formula; symmetry; system; theory; remark; result; expt.
C6Al2Cl10N2S4; P-1; at 1.5 GPa; HSE06+D3; doubtful; hole conductivity effective mass (directional harmonic mean) 3.435 mₑ; -
GaAgMgBa; R3m; +2.4% uniaxial strain along [0001]; r2SCAN meta-GGA; -; average volume per atom 28.9 Å³/atom; -
Al4MgLa; F-43m; -; MACE-MPA-0 (machine-learned potential); doubtful: the cell is unstable against strain in DFT; "G_Hill 17.65 GPa; E_Hill 48.13 GPa; elastic tensor component C11 81.28 GPa; elastic tensor component C12 47.58 GPa; elastic tensor component C44 18.20 GPa; ν_H 0.364"; -
MnBaAs; P4/nmm; -; SevenNet-0 (machine-learned potential); doubtful: it relaxed to a cell whose proportions differ from the given one's by over 8%; E_form -0.57 eV atom⁻¹; -
LiAl2NbO6; R3; -; RPA@r2SCAN; doubtful: it includes the strain energy of another functional's geometry; E_form -2.96 eV atom⁻¹; -
Cs2KCoC6N6; Fm-3m; -; DFT (PBEsol); -; E_form -0.14 eV atom⁻¹; -
Pt2V2S6TeSe; P1; -; HSE06+D3(BJ); -; magnetic moment per atom 0.17 μB/atom; -
Ir3Fe13; P4/mmm; -; DFT (PBEsol); -; E_form 0.01 eV atom⁻¹; -
MoRu2; C2/m; +2% uniaxial strain along [100]; DFT (PBEsol); -; average volume per atom 14.1 Å³/atom; -
Al3Ga2P5; Cm; -1.5% uniaxial strain along [100]; N12; -; calculated E_g 1.71 eV; -
Al5Ni2Pt2Ru; P4mm; -; PET-OMat-S (machine-learned potential); -; E_form -0.79 eV atom⁻¹; -
half-Heusler PtTiGe; -; +0.75% uniaxial strain along [110]; r2SCAN meta-GGA; doubtful; m_e* 0.57 mₑ; -
BaIrRh2In4; R-3m; -; HSE06 hybrid DFT; -; calculated E_g 0.00 eV; -
Pd4Zr2HfGe2Si2; Immm; -; r2SCAN meta-GGA; -; "mean density of states in a window of roughly ±0.4 eV centred on E_F 0.322 states/eV per atom; G_Hill 82.95 GPa; E_Hill 213.8 GPa; ν_H 0.289; v_L (polycrystal) 5.551 km s⁻¹; transverse acoustic velocity v_T in polycrystalline form 3.025 km s⁻¹"; -
Au3Zr5; P4/mmm; -; LDA (VWN); -; mean density of states in a window of roughly ±0.2 eV centred on E_F 0.753 states/eV per atom; -
6R-TaSe2; -; at 4.5 GPa; rVV10; -; average volume per atom 21.1 Å³/atom; TaSe2 (P63/mmc) at ambient pressure: volume = 21.67 Å³/atom (diffraction)
MoPO5; C2/c; -; r2SCAN meta-GGA; -; average volume per atom 12.3 Å³/atom; MoPO5 (Cc): volume = 12.23 Å³/atom (300 K, diffraction)
SnS2; R-3m; +1.5% biaxial strain in the (10-10) plane, other dimensions held; r2SCAN+D3(BJ); -; "average distance from each atom to its closest neighbor 2.565 Å; shortest Sn–neighbor distance in the first coordination shell 2.565 Å; first-shell Sn bond distance (max.) 2.585 Å"; -
AlNi2; I4/mmm; -; DFT (PBEsol); -; "mean density of states in a window of roughly ±0.2 eV centred on E_F 0.639 states/eV per atom; mean magnitude of the group velocity on the Fermi surface 3.903 10⁵ m/s; G_Hill 52.77 GPa; E_Hill 144.8 GPa; elastic tensor component C11 199.2 GPa; elastic tensor component C12 186.2 GPa"; -
high cristobalite (SiO2); -; +4.5% uniaxial strain along [111]; GLLB-SC; -; calculated minimum direct band gap 9.575 eV; unstrained SiO2 (P42/mnm): optical gap = 8.75 eV (single crystal, 290 K, optical absorption threshold)
Al6P3AsSb2; P3m1; -; r2SCAN meta-GGA; -; calculated E_g 0.55 eV; -
ZnHgMgS3; P3m1; -; DFT (PBEsol); doubtful; "ε_∞ (isotropic average) 6.473; static refractive index n(0) averaged over directions 2.544"; -
scheelite WCaO4; -; -; DFT (PBEsol); -; "elastic tensor component C33 128.8 GPa; elastic tensor component C44 28.09 GPa; ν_H 0.344; v_L (polycrystal) 4.384 km s⁻¹; transverse acoustic velocity v_T in polycrystalline form 2.138 km s⁻¹; θ_D^el 305.4 K"; C33 = 128 GPa (single crystal, 293 K), C44 = 35.6 GPa (4.2 K, ultrasound velocities), Poisson's ratio = 0.31 (tetragonal, 293 K, Hill average of measured adiabatic single-crystal elastic constants), longitudinal speed of sound = 4.616 km/s (tetragonal, 293 K, Hill average of measured adiabatic single-crystal elastic constants), transverse speed of sound = 2.472 km/s (tetragonal, 293 K, Hill average of measured adiabatic single-crystal elastic constants), Debye temperature = 246.5 K (from elastic constants extrapolated to 0 K, counting 2 ions (Ca, WO4) per formula unit)
CrNbHf4N6; Amm2; -; HSE06 hybrid DFT; -; E_form -1.44 eV atom⁻¹; -
SnCuO3; R-3; -; DFT-LDA; -; average volume per atom 10.9 Å³/atom; -
Pb2Mg2P3As; C2; -; MN15-L; -; calculated E_g 0.94 eV; -
W6TeS3; Amm2; -; mBEEF; doubtful: it includes the strain energy of another functional's geometry; E_form 0.16 eV atom⁻¹; -
GaPdU; P-62m; -; BEEF-vdW; -; magnetic moment per atom 0.81 μB/atom; -
Fe5Co2Pt; R3m; -; PBEsol+DMFT; -; "largest long-lived d-shell local moment in the paramagnetic state 2.303 Bohr magnetons; max. d-shell μ_inst 2.608 Bohr magnetons"; -
Bi2Sb2SeTe5; Cm; +1.5% shear strain between [100] and [010]; HSE06@PBE; -; calculated E_g 0.58 eV; -
V3SbRh12; Im-3m; -; optB86b-vdW; -; calculated E_g 0.00 eV; -
SnAu5; P2/m; -; DFT (PBEsol); -; bulk elastic modulus 143 GPa; -